Calculated properties

An isolated sheet of Hf1 S3 was studied in DFT (PBEsol) (remark: without LO-TO splitting), where its highest-frequency Γ mode without LO–TO splitting equals 505 cm-1.
Within PET-OMat-S (machine-learned potential), Cu1 Ni1 Ru1 in P3m1 (remark: without LO-TO splitting) is found to have a highest-frequency Γ mode without LO–TO splitting of 260 cm-1.
C2 Sc1 Ta1 in R-3m was studied in PET-OMAD-S (machine-learned potential) (remark: without LO-TO splitting), where its highest-frequency Γ mode without LO–TO splitting equals 715 cm-1.
C1 Hf2 O6 in C2 was studied in MACE-MPA-0+D3(BJ) (machine-learned potential) (remark: without LO-TO splitting), where its highest-frequency Γ mode without LO–TO splitting equals 960 cm-1.
Within DFT (PBEsol), Al1 Ca3 in Fm-3m (remark: without LO-TO splitting) is found to have a highest-frequency Γ mode without LO–TO splitting of 200 cm-1.
Within PET-MAD-S 1.6+D3(BJ) (machine-learned potential), ordered Hf₀.₅Zr₀.₅F₄ in P2 (remark: without LO-TO splitting) is found to have a highest-frequency Γ mode without LO–TO splitting of 570 cm-1.
B2 TiRu in Pm-3m was studied in DFT (r2SCAN) (remark: without LO-TO splitting), where its highest-frequency Γ mode without LO–TO splitting equals 232 cm-1.
O8 Sn3 Ti1 in Immm (-4.5% uniaxial strain along [100], other dimensions held) was studied in rigid-ion Morse (force field) (remark: without LO-TO splitting), where its highest-frequency Γ mode without LO–TO splitting equals 927 cm-1.
Within MACE-MPA-0 (machine-learned potential), Ga1 O4 Ta1 in C2 (remark: without LO-TO splitting) is found to have a highest-frequency Γ mode without LO–TO splitting of 926 cm-1.
Within EAM (force field), TaWCo6 in P4/mmm (remark: without LO-TO splitting) is found to have a highest-frequency Γ mode without LO–TO splitting of 291 cm-1.
ordered In₀.₅Al₀.₅P₀.₅As₀.₅ in R3m was studied in DFT (PBEsol) (remark: without LO-TO splitting), where its highest-frequency Γ mode without LO–TO splitting equals 377 cm-1.
fluorite-type CoSi2 in Fm-3m (-1% uniaxial strain along [111]) was studied in GFN1-xTB (tight binding) (remark: without LO-TO splitting), where its highest-frequency Γ mode without LO–TO splitting equals 342 cm-1.
Within PET-MAD-S 1.6 (machine-learned potential), Ge3 Si2 Sn1 in Cc (remark: without LO-TO splitting) is found to have a highest-frequency Γ mode without LO–TO splitting of 393 cm-1.
Ca1 I1 Sb1 Sr1 in Pmmm was studied in DFT (LDA) (remark: without LO-TO splitting), where its highest-frequency Γ mode without LO–TO splitting equals 176 cm-1.
Within MACE-MPA-0 (machine-learned potential), Ca2 Ir1 O6 Sr1 in Fm-3m (remark: without LO-TO splitting) is found to have a highest-frequency Γ mode without LO–TO splitting of 809 cm-1.
NiAs-type PdSb (+1.5% biaxial strain in the (10-10) plane) was studied in DFT (PBE) (remark: without LO-TO splitting), where its highest-frequency Γ mode without LO–TO splitting equals 172 cm-1.
Within SevenNet-0+D3(BJ) (machine-learned potential), ordered InAs₀.₂Sb₀.₈ in Imm2 (remark: without LO-TO splitting) is found to have a highest-frequency Γ mode without LO–TO splitting of 191 cm-1.
Nb1 O10 Ta2 V1 in Pm was studied in SevenNet-l3i5 (machine-learned potential) (remark: without LO-TO splitting), where its highest-frequency Γ mode without LO–TO splitting equals 924 cm-1.
ordered Si₀.₅Sn₀.₅ in P6₃mc (+1% uniaxial strain along [1-100]) was studied in DFT (PBEsol) (remark: without LO-TO splitting), where its highest-frequency Γ mode without LO–TO splitting equals 340 cm-1.
Al2 La1 Lu1 O6 in Fm-3m was studied in SevenNet-l3i5 (machine-learned potential) (remark: without LO-TO splitting), where its highest-frequency Γ mode without LO–TO splitting equals 793 cm-1.
Within SevenNet-l3i5 (machine-learned potential), S1 Sn1 in Pnma (-2% uniaxial strain along [001]) (remark: without LO-TO splitting) is found to have a highest-frequency Γ mode without LO–TO splitting of 262 cm-1.
YScAl2N4 in Pmm2 was studied in PET-OMAD-S (machine-learned potential) (remark: without LO-TO splitting), where its highest-frequency Γ mode without LO–TO splitting equals 704 cm-1.
Cs₂AgInCl₆ double perovskite (-2% uniaxial strain along [111]) was studied in DFT (PBEsol) (remark: without LO-TO splitting), where its highest-frequency Γ mode without LO–TO splitting equals 279 cm-1. Measurements on unstrained Cs2AgInCl6 (Fm-3m) find a highest zone-centre phonon of 298 cm⁻¹ (powder, Raman spectroscopy).
Within DFT (PBE), an isolated sheet of Ga1 S1 (+1.2% biaxial strain in its plane) (remark: without LO-TO splitting) is found to have a highest-frequency Γ mode without LO–TO splitting of 340 cm-1.